Calculated properties

HSE06+D3(BJ) run on trigonal Ge3S4Se2 (P3m1, #156) finished: theoretical minimum direct band gap = 1.300 eV, G_VRH = 30.80 GPa, Young's modulus (Voigt–Reuss–Hill average) = 76.00 GPa, c11 = 171.0 GPa, c12 = 46.11 GPa, c13 = 13.47 GPa
DFT-HSE06 run on trigonal GaIn2N3 (P-3m1, #164), +0.75% uniaxial strain along [0001] finished: theoretical minimum direct band gap = 1.608 eV
r2SCAN50 run on tetragonal CdSiN2 (I-42d, #122) finished: theoretical minimum direct band gap = 6.567 eV
DD-RSH-CAM run on monoclinic Ca4PCl5 (C2/m, #12) finished: theoretical minimum direct band gap = 4.024 eV
r2SCAN0+SOC run on monoclinic ZrNaAsO5 (C2/c, #15) finished: theoretical minimum direct band gap = 6.335 eV
r2SCANh run on trigonal Ca3S2Se (P-3m1, #164), -1.2% biaxial strain in the (10-10) plane finished: theoretical minimum direct band gap = 3.896 eV
r2SCANh run on ε-indium monoselenide, +1.2% biaxial strain in the (0001) plane finished: theoretical minimum direct band gap = 1.044 eV [measured: unstrained InSe (P-6m2): band gap 1.31 eV (4 K, near-band-edge photoluminescence peak)]
DD-r2SCANH run on orthorhombic Mg3PbSeTe3 (Pmm2, #25) finished: theoretical minimum direct band gap = 2.953 eV
DFT-HSE06 run on trigonal ordered MgSe0.5Te0.5 (P3m1, #156), -0.5% biaxial strain in the (0001) plane finished: theoretical minimum direct band gap = 2.613 eV
HSEsol run on BeZn4SeTe4 (Imm2) finished: theoretical minimum direct band gap = 2.248 eV
M05 run on monoclinic PbIn2Br2I2 (C2/m, #12), +1.6% biaxial strain in the (100) plane finished: theoretical minimum direct band gap = 3.126 eV
DFT-HSE06 run on orthorhombic LiSi2As3 (Imm2, #44), on the lattice of LiSi2P3 finished: theoretical minimum direct band gap = 0.543 eV